Computed values

Q: What does r²SCAN give for FeCuAl (P4/nmm)?
A: The maximum atomic magnetic moment μ_max is 2.48 μ_B, the saturation magnetic polarisation J_s is 0.73 T, the magnitude of the spin polarization at the Fermi level is 33 % and the min(E_non-FM) − E_FM is 9 meV per magnetic atom.

Task: estimate the r2SCAN+U result for Mg6ZnMnO8 (P4/mmm).
Answer: maximum atomic magnetic moment μ_max 4.14 μ_B, saturation magnetic polarisation J_s 0.00 T and min(E_non-FM) − E_FM -55 meV per magnetic atom

Task: estimate the r2SCAN+U result for rhombohedral BFO (R3c).
Answer: maximum atomic magnetic moment μ_max 3.90 μ_B, saturation magnetic polarisation J_s 0.00 T and min(E_non-FM) − E_FM -210 meV per magnetic atom
Measurements on BiFeO3 (R3c) find an ordered moment of 3.8 μB (for Fe, approximate). Measurements on BiFeO3 (rhombohedral, R3c) find a saturation magnetisation of 0.00616 T (film, weak ferromagnetism, from M-H loop).

Task: estimate the r²SCAN result for K2NiF4-type Sr2MnO4.
Answer: maximum atomic magnetic moment μ_max 2.43 μ_B, saturation magnetic polarisation J_s 0.00 T and min(E_non-FM) − E_FM -70 meV per magnetic atom
Measurements on it find an ordered moment of 2.42 μB (K2NiF4 type, for Mn, along c, neutron diffraction).

Q: What does r²SCAN give for La12Co6Ag (Im-3)?
A: The maximum atomic magnetic moment μ_max is 0.96 μ_B, the saturation magnetic polarisation J_s is 0.01 T, the magnitude of the spin polarization at the Fermi level is 3 % and the min(E_non-FM) − E_FM is -18 meV per magnetic atom.

Task: estimate the r²SCAN result for K2NiF4-type K2CoF4 (I4/mmm).
Answer: maximum atomic magnetic moment μ_max 2.58 μ_B, saturation magnetic polarisation J_s 0.00 T and min(E_non-FM) − E_FM -57 meV per magnetic atom

Q: What does OFR2 give for Heusler Fe2MnAl (Fm-3m)?
A: The maximum atomic magnetic moment μ_max is 2.14 μ_B, the saturation magnetic polarisation J_s is 0.00 T and the min(E_non-FM) − E_FM is -46 meV per magnetic atom.
As measured, Fe2MnAl (Fm-3m) has a saturation moment per atom of 0.395 μB (magnetization).

Q: What does r²SCAN give for Mn12Ge5 (I4/m)?
A: The maximum atomic magnetic moment μ_max is 3.85 μ_B, the saturation magnetic polarisation J_s is 0.65 T, the magnitude of the spin polarization at the Fermi level is 62 % and the min(E_non-FM) − E_FM is -79 meV per magnetic atom.